Calculated properties

LaPtSn (space group P-6m2) / r²SCAN / average volume per atom: 25.0 Å3/atom [expt.: LaPtSn (Pnma): volume = 23.63 Å³/atom (diffraction)]
Ba3BiI3O3 (space group P21/m) / r2SCAN+rVV10 / average volume per atom: 31.1 Å3/atom